We ran vdW-DF-cx on Cs₃Cu₈Se₆ (space group C2/m) and found that its theoretical band gap is 0.00 eV. When Ge₂N₂O (space group Cmc2₁) ((010)-plane biaxial strain: -3%) is calculated with revPBE+D3(BJ), the energy relative to the unstrained cell is 16.29 meV/atom and the mean in-plane stress, positive in tension is -6.729 GPa. We ran LDA (VWN) on RhIrAl₂ (space group P4/mmm) and found that its density of states within about 0.2 eV of the Fermi level is 0.277 states/eV per atom and its mean Fermi velocity is 4.484 10⁵ m/s. When Ag₃Sb (space group Pm3̄m) is calculated with PBE, the formation energy is 0.02 eV/atom. In the lab, Ag3Sb (phase not stated) shows a formation enthalpy of -23 kJ/mol, or -0.0596 eV/atom (298 K). We ran r²SCAN on Sr₂PtO₂S₂ (space group Imm2) (remark: doubtful) and found that its density of states within about 0.2 eV of the Fermi level is 0.082 states/eV per atom. When Ba2CaMoO6 (space group Fm-3m) is calculated with PBE, the volume is 15.1 Å³/atom. Experimentally, it has a volume of 14.71 Å³/atom (diffraction). We ran r2SCAN+rVV10 on ScBiFe2O6 (space group R3) (no spin) and found that its theoretical band gap is 0.00 eV. We ran AM05 on MgZnO2 (space group P-4m2) (at 4 GPa) and found that its volume is 11.5 Å³/atom.